DFT results

According to HSE06 hybrid DFT, BaRhIrSi2 in I-4m2 has a calculated band gap of 0.00 eV.

According to HSE06 hybrid DFT, KAgSn2Cl6 in P1 has a calculated band gap of 3.76 eV.

According to GW (G0W0@r2SCAN), 2H ε-gallium monoselenide has a calculated band gap of 2.18 eV. In experiments on it, the band gap is 2.0 eV (300 K).

According to HSE06 hybrid DFT, C18H8S6 in P2_1/c has a calculated band gap of 2.21 eV.

At the HSE06 hybrid DFT level, AuSbAs2 in R3m shows a calculated band gap of 0.00 eV.

At the HSE06 hybrid DFT level, RbC2N3 in P2_1/c shows a calculated band gap of 4.95 eV.

According to HSE06 hybrid DFT, RbReCl6 in C2/c has a calculated band gap of 0.76 eV.

At the HSE06 hybrid DFT level, C3H5N7O5 in P2_1 shows a calculated band gap of 4.64 eV.